Simulation summary

Ag3In3Bi2 (space group Pm) by DFT (PBEsol) -> volume 23.8 Å³/atom
Nb2CGe MAX phase (space group P63/mmc) by vdW-DF-cx -> volume 14.1 Å³/atom
rorisite (CaClF) (space group P4/nmm, #129), at 10 GPa by r2SCAN+rVV10 -> volume 15.0 Å³/atom; vs measured: CaClF (P4/nmm) at ambient pressure: volume 17.23 Å³/atom (diffraction)
ordered WSe1.75Te0.25 (space group P3m1, #156), +1.5% biaxial strain in the (0001) plane by GFN1-xTB (tight binding) -> volume 19.3 Å³/atom
FeNi9Pt2 (space group Cmmm, #65), +4.5% biaxial strain in the (001) plane by DFT (PBE) -> volume 12.2 Å³/atom
TiSi (space group Cmmm), +0.8% biaxial strain in the (010) plane by DFT (r2SCAN) -> volume 14.5 Å³/atom
O5SnW (space group Pmn2_1, #31), at 3 GPa by SevenNet-l3i5 (machine-learned potential) -> volume 14.4 Å³/atom
HfO6Pb2Sn (space group I4/m, #87) by SevenNet-l3i5 (machine-learned potential) -> volume 14.1 Å³/atom
GaInO4Zn (space group R3m, #160), +0.8% uniaxial strain along [11-20] by PET-MAD-S 1.6+D3(BJ) (machine-learned potential) -> volume 11.6 Å³/atom
Mo2N4NbTi (space group Cm, #8), at 3 GPa by DFT (PBEsol) -> volume 9.8 Å³/atom
MgZn2O3 (space group R3) by revTPSS -> volume 12.0 Å³/atom
ordered Rb0.5K0.5AlH4 (space group Cmmm, #65) by r2SCAN+rVV10 -> volume 11.8 Å³/atom
spinel CoGa2O4 by MACE-MPA-0 (machine-learned potential) -> volume 10.9 Å³/atom
Li2SrTa2O7 (space group I4/mmm), -1.2% biaxial strain in the (001) plane by SevenNet-l3i5 (machine-learned potential) -> volume 12.2 Å³/atom; vs measured: unstrained Li2SrTa2O7 (I4/mmm): volume 11.83 Å³/atom (diffraction)
PbSe8Ta2Ti (space group Cm, #8) by DFT (PBEsol) -> volume 26.5 Å³/atom
ordered W0.5Mo0.5Se2 (space group P-6m2, #187) by PBE+D3(BJ) -> volume 19.8 Å³/atom
AlGaO3 (space group R-3c, #167) by PW91 -> volume 9.5 Å³/atom
As2B5GaN4 (space group Amm2, #38) by DFT (LDA) -> volume 12.3 Å³/atom
ordered Ge0.875Si0.125 (space group P3m1, #156), -0.5% biaxial strain in the (0001) plane by DFT (PBE) -> volume 23.3 Å³/atom
MoO6Re (space group Amm2, #38) by DFT (LDA) -> volume 11.6 Å³/atom
B2NP (space group Pmm2, #25) by rev-vdW-DF2 -> volume 12.4 Å³/atom
rocksalt PbSe (space group Fm-3m, #225) by PET-OMat-S (machine-learned potential) -> volume 30.0 Å³/atom; vs measured: volume 28.71 Å³/atom (diffraction)
Fe2PdPt (space group Pmmm, #47) by MACE-MPA-0 (machine-learned potential) -> volume 14.1 Å³/atom
BiSb (space group R3m, #160) by DFT (PBEsol) -> volume 32.1 Å³/atom